PET-MAD-S 1.6 (machine-learned potential) run on trigonal Al5GaSb6 (P31m, No. 157) finished: atomic volume = 29.4 Å³ per atom
DFT-PBE run on monoclinic Fe3Pt2Ni5 (C2/m, No. 12), biaxial ε_∥ = +4.5%, (001) plane finished: total magnetic moment per atom = 1.23 μB/atom
DFT-PBEsol run on orthorhombic YBa2Cu3O7, biaxial ε_∥ = -4.5%, (010) plane finished: distance from Y to its farthest first-shell neighbor = 2.392 Å, strain perpendicular to the (010) plane = 4.068 %
AM05 run on tetragonal rutile SnO2 finished: atomic volume = 12.6 Å³ per atom [experiment: volume 11.91 Å³/atom (diffraction)]
DFT (LDA) run on Ga3SbTe6 (R3m) finished: atomic volume = 27.0 Å³ per atom
rigid-ion Morse (force field) run on orthorhombic ZrSnO4 (Cmmm, No. 65), biaxial ε_∥ = -2%, (010) plane finished: lowest zone-center optical phonon frequency (negative if imaginary) = 130.1 1/cm
DFT-PBE run on monoclinic Pb2ZrSnSe6 (Cm, No. 8) finished: electron effective mass m* = 0.59 m0
DFT-PBEsol run on InB2AlP4 (Amm2), +2% uniaxial strain along [001] finished: lowest zone-center optical phonon frequency (negative if imaginary) = 56.58 1/cm
RPBE run on monoclinic Ga4Al2P5As (Cm, No. 8), biaxial ε_∥ = +1%, (001) plane finished: electron effective mass m* = 0.13 m0
DFT-PBEsol run on willemite-II Si3N4 (I-43d) finished: formation energy = -1.17 eV atom⁻¹ [experiment: Si3N4 (P63): formation enthalpy -828 kJ/mol, or -1.226 eV/atom (powder, 298.15 K, fluorine combustion calorimetry)]
PBE0@PBE run on hexagonal Ge3Si3N8 (P-6, No. 174), biaxial ε_∥ = +2.4%, (0001) plane finished: calculated smallest direct gap = 4.598 eV
rigid-ion Morse (force field) run on orthorhombic ZrO2 (Pca21, No. 29), biaxial ε_∥ = +1%, (100) plane finished: E_strained − E_unstrained = 3.781 meV/atom, ⟨σ_∥⟩ (tension positive) = 5.263 GPa
optB88-vdW run on InGaSe2, 2D form (remark: doubtful) finished: electron affinity = 4.62 eV
CHGNet 0.3.0 (machine-learned potential) run on trigonal TiNbVN3 (P3m1, No. 156), biaxial ε_∥ = +1.6%, (11-20) plane finished: atomic volume = 10.1 Å³ per atom
HSE06@PBE run on tetragonal MgSnS2 (P4/nmm, No. 129), under 2 GPa finished: calculated electronic band gap = 0.97 eV
HSE06@PBE run on 10H-ZnS, biaxial ε_∥ = +1%, (0001) plane finished: calculated smallest direct gap = 3.292 eV [experiment: unstrained ZnS (F-43m): band gap 3.7 eV (295 K, optical transmission)]
revPBE run on HfSiO (P4/nmm) (remark: doubtful) finished: DOS near E_F (about ±0.2 eV) = 0.158 states/eV per atom
HSE06@PBE run on low quartz (SiO2), -3% (0001) biaxial strain, out-of-plane dimension fixed finished: calculated electronic band gap = 7.71 eV [experiment: unstrained SiO2 (quartz, P3121): band gap 9.0 eV (approximate)]
DFT-r2SCAN run on tetragonal W7Mo (P-4m2, No. 115), +2% [110] uniaxial strain, lateral dimensions fixed finished: mean NN distance = 2.615 Å, shortest center-to-vertex distance in the Mo coordination polyhedron = 2.521 Å, distance from Mo to its farthest first-shell neighbor = 3.145 Å
DFT-r2SCAN run on orthorhombic Ti2GeSi3 (C222, No. 21), sheared by +3.6% between the [010] and [001] axes finished: mean NN distance = 2.542 Å, shortest center-to-vertex distance in the Ti coordination polyhedron = 2.555 Å, distance from Ti to its farthest first-shell neighbor = 2.853 Å
DFT-PBE run on orthorhombic WCr3O8 (Cmmm, No. 65) finished: DOS near E_F (about ±0.4 eV) = 0.244 states/eV per atom, DOS spin polarization near E_F = 81.72 %, highest spin magnetic moment among all atomic sites = 2.698 μ_B
MACE-MPA-0 (machine-learned potential) run on tetragonal Sn2CGe (P-4m2, No. 115) finished: stiffness matrix element C44 = 34.02 GPa, Poisson's ratio (Voigt–Reuss–Hill average) = 0.346, empirical Vickers hardness estimate = 4.029 GPa, polycrystalline longitudinal sound velocity = 4.339 km s⁻¹, isotropic aggregate V_S = 2.107 km s⁻¹, θ_D from the mean sound velocity = 250.6 K
SevenNet-0 (machine-learned potential) run on trigonal GaAl2BSb4 (P3m1, No. 156) finished: atomic volume = 26.8 Å³ per atom
r2SCAN+D3(BJ)-ATM run on AlGaP2 (P3m1) finished: electron effective mass m* = 0.29 m0
optB86b-vdW run on jacutingaite (Pt2HgSe3) finished: calculated electronic band gap = 0.00 eV
PBE+D3 run on hexagonal In2SeS (P-6m2, No. 187) (remark: doubtful: it includes the strain energy of another functional's geometry) finished: formation energy = -0.56 eV atom⁻¹
DFT (LDA) run on C11b Cr2Al (I4/mmm, No. 139) (remark: without LO-TO splitting) finished: maximum zone-center phonon frequency (no LO-TO splitting) = 403 1/cm
DFT-r2SCAN run on marcasite FeTe2 (Pnnm) finished: calculated smallest direct gap = 0.809 eV
SevenNet-l3i5 (machine-learned potential) run on WMoSi2C4 (P3m1), P3m1 order with 40% unlike pairs finished: energy relative to the P3m1 ordering with 20% unlike pairs = 30.96 meV/atom
DFT-PBEsol run on defect chalcopyrite HgGa2Se4, +1.5% [001] uniaxial strain, lateral dimensions fixed finished: electron effective mass m* = 0.10 m0
WC run on GeSSe, 2D form, +1% equibiaxial in-plane strain (remark: doubtful: it includes the strain energy of another functional's geometry) finished: E_strained − E_unstrained = 4.219 meV/atom
AM05 run on Hg2STe (P3m1), +2% biaxial strain in the (0001) plane finished: E_strained − E_unstrained = 5.599 meV/atom, ⟨σ_∥⟩ (tension positive) = 1.394 GPa